When an Ir$_4$RuY$_5$(110) slab [P4/mmm] (9.6 Å thin film) is calculated with MACE-MPA-0 (machine-learned potential), the specific surface energy is 1.27 J m⁻². We ran HSE on a neutral nitrogen interstitial (N$_{\mathrm{i}}$) in Al$_3$InAg$_{12}$ [P4/mmm] (pure-element reservoirs, 32-atom supercell) (remark: doubtful: it includes the strain energy of another functional's geometry) and found that its E$_{form}$ is 1.44 eV. We ran HSE on the (100) surface of Ga5PSb4 [Imm2] (8.5 Å film) and found that its ionisation energy is 5.06 eV. We ran HSE on a tungsten-for-zirconium substitution (W$_{\mathrm{Zr}}$) (site 1 of 2) in Zr$_6$HfSc [P$\bar{6}$m2] (site fraction 1/18) and found that its electronic DOS in a window of about ±0.4 eV centered on the Fermi energy is 0.631 states/eV per atom. We ran MGGAC on a Zn$_2$BeS$_3$(010) slab [Imm2] (21.9 Å thin film) and found that its calculated direct band gap is 3.969 eV. Experiment gives BaSbSe2F (P-1) a volume of 26.88 Å³/atom (293 K, diffraction). When BaSbSe$_2$F [P2$_1$/c] is calculated with r²SCAN+D3(BJ), the mean atomic volume is 27.5 Å³/atom. We ran r²SCAN on a Zn$_2$AgBa(11$\bar{2}$0) slab [R3m] (4.5 Å thin film) and found that its mean distance to the closest neighbouring atom is 2.764 Å, its extent of the slab's atomic coordinates along the surface normal is 2.397 Å and its minimum nearest-neighbour distance is 2.518 Å. We ran r²SCAN+D3(BJ) on PtTi$_3$ [Pm$\bar{3}$n] and found that its electronic DOS in a window of about ±0.4 eV centered on the Fermi energy is 1.142 states/eV per atom.